formula, space group, expt., theory, result
Cs2RbCa2Cl7, #139, -, r2SCAN+rVV10 shifted to the HSE06 gap, onset of direct absorption at 1 per μm 6.69 eV; computed onset above band gap 0.20 eV; onset of direct absorption at 10 per μm 7.32 eV; direct absorption at 589 nm 0.00 per μm; efficiency of an ideal solar cell 0.5 μm thick by direct absorption 0.0 %
CH7N7O4, #2, -, r2SCAN+rVV10, field gradient Vzz (C) 2.60 ×10²¹ V/m²; field gradient's asymmetry (C) 0.08
Tl3Ce2YSe6, #12, -, r2SCAN+rVV10, electron effective mass 13.00 m_e
Sr2Ir2Ga3, #12, -, DFT-r2SCAN, mean Bader basin volume (Sr) 19.5 Å³; mean Bader basin volume (Ir) 27.0 Å³; mean Bader basin volume (Ga) 18.9 Å³
NdGa2, #191, -, DFT-r2SCAN, plasma frequency 4.51 eV; rms Fermi velocity 6.57 ×10⁵ m/s; resistivity times mean free path 16.5 ×10⁻¹⁶ Ω m²; lowest plasma frequency 4.03 eV; highest plasma frequency 4.74 eV; resistivity times mean free path along best axis 15.4 ×10⁻¹⁶ Ω m²
MnSc2VO6, P1, -, r2SCAN+U, elastic constant (C44) 72.6 GPa; elastic constant (C55) 69.3 GPa; elastic constant (C66) 78.1 GPa; elastic constant (C14) 12.7 GPa; elastic constant (C15) -10.5 GPa; elastic constant (C16) 4.6 GPa
Ba3Pd3Ge, #63, -, DFT-r2SCAN, volume 27.6 Å³/atom
LiRu3O8, #14, -, DFT-r2SCAN, hole mass (along b) 1.4 m_e; hole mass (at 10° from c) 2.5 m_e; hole mass (at 10° from the normal to the bc plane) 3.4 m_e
LaCe2Ge, #11, -, DFT-r2SCAN, nearest neighbours (Ce–Ce) 2.79 Å; nearest neighbours (Ce–Ge) 3.09 Å; nearest neighbours (La–Ge) 3.19 Å
Rb2KNaCl4, #74, -, r2SCAN+rVV10, nearest neighbours (Na–Cl) 2.92 Å; nearest neighbours (K–Cl) 3.07 Å; nearest neighbours (Rb–Cl) 3.18 Å
Li4Ni3Fe(PO4)4, #6, -, r2SCAN+U, electron density of states mass 7.8 m_e; effective density of conduction states at 300 K 5.5e+20 per cm³; distance to the next conduction band of its spin 0.06 eV; distance to the conduction bottom of the other spin 0.09 eV; hole density of states mass 12 m_e; effective density of valence states at 300 K 1e+21 per cm³
SrCoNbO5, #15, -, r2SCAN+U, electron density of states mass 8.3 m_e; effective density of conduction states at 300 K 6e+20 per cm³; distance to the next conduction band of its spin 0.00 eV; hole mass 5.9 m_e; hole density of states mass 10 m_e; effective density of valence states at 300 K 7.9e+20 per cm³
NdCoIn5, #123, -, DFT-r2SCAN, hydrostatic bulk modulus 69.1 GPa
CdZn(SeCN)4, #82, "volume = 21.24 Å³/atom (291 K, diffraction)", DFT-r2SCAN, volume 22.1 Å³/atom
Sc4Hf3O12, #1, -, DFT-r2SCAN, "electrons per atom (filled shells, Sc 3d) 1.2; band centre from the valence band top (filled shells, Sc 3d) -2.48 eV; electrons per atom (filled shells, Hf 5d) 1.7; band centre from the valence band top (filled shells, Hf 5d) -3.14 eV; electrons per atom (filled shells, O 2p) 5.0; band centre from the valence band top (filled shells, O 2p) -2.04 eV"
Sr4Ta2O9, #176, -, DFT-r2SCAN, mean Bader basin volume (Sr) 17.6 Å³; mean Bader basin volume (Ta) 9.4 Å³; mean Bader basin volume (O) 16.3 Å³